Computed values

According to PBEsol, Au (gold) [I4/mmm] has a calculated band-gap energy of 0.00 eV. When Au (Fm-3m) is measured, the band gap is 0 eV (a metal, no gap).
According to PBEsol, ordered Sr0.25Ca0.75Se [Pm-3m] has a highest Γ-point phonon frequency of the simulation cell of 187.9 cm⁻¹ and a mixing energy relative to SrSe and CaSe in the Fm-3m structure of 20.62 meV/atom.
According to HSE06@PBE, the rutile-type silica (100) surface (thickness t = 6.4 Å) has a calculated minimum direct energy gap of 6.526 eV. In the lab, bulk SiO2 (P42/mnm) shows an optical gap of 8.75 eV (single crystal, 290 K, optical absorption threshold).
At the PBEsol+D3 level, the Al2CaSi2 (11-20) surface [P-3m1] (thickness t = 6.2 Å) shows an E_vac − E_F of 4.20 eV.